zinc-blende ZnS (F-43m, No. 216) (biaxial ε∥ = -1%, (111) plane) was studied in LDA, where its V/N equals 18 Å^3/atom. In the lab, unstrained ZnS (F-43m) shows a volume of 19.09 Å³/atom (diffraction).
A two-dimensional crystal of platinum(IV) selenide (+1.5% in-plane biaxial strain) was studied in PBEsol, where its lowest zone-centre optic mode frequency (negative when imaginary) equals 177.0 cm^-1.
Mg2TiSnO6 (R3, No. 146) (biaxial ε∥ = -2.4%, (10-10) plane) was studied in PBEsol, where its lattice constant c equals 13.63 angstrom, its calculated density equals 4.938 g/cc, its nearest-neighbor distance averaged over all atoms equals 1.952 angstrom, its shortest Sn–X distance (X in the first shell) equals 1.994 angstrom, its first-shell Sn bond distance (max.) equals 2.176 angstrom and its ε⊥ (normal to the (10-10) plane) equals 1.935 %.
Within PBEsol, tetragonal perovskite potassium niobium oxide ([100] axis strained by +2.4%, remaining dimensions unchanged) is found to have a lowest zone-centre optic mode frequency (negative when imaginary) of -252.4 cm^-1, a direction-averaged optical dielectric constant of 5.880 and a static refractive index n(0) averaged over directions of 2.425. Measurements on unstrained KNbO3 (Amm2) find an electronic permittivity of 4.5 (single crystal, at 1060 nm, square of refractive index at 1.06 um) and a refractive index of 2.33 (at 633 nm).